1. Co (Fm-3m): DFT-PBE V/N 10.8 Å³/atom; vs experimental value: volume 11.17 Å³/atom (diffraction)
2. ordered MgS₀.₅Te₀.₅ (#187): DFT-PBE (remark: doubtful) orientationally averaged electronic relative permittivity ε_r,∞ 7.202, polarization-averaged long-wavelength refractive index 2.684
3. MoGeSi (010) surface (#11), 5.1 Å thick film: DFT-PBEsol E_vac − E_F 4.69 eV
4. ordered Ta₀.₂₅Nb₀.₇₅C (#221): PET-MAD-S 1.6 (machine-learned potential) V/N 11.3 Å³/atom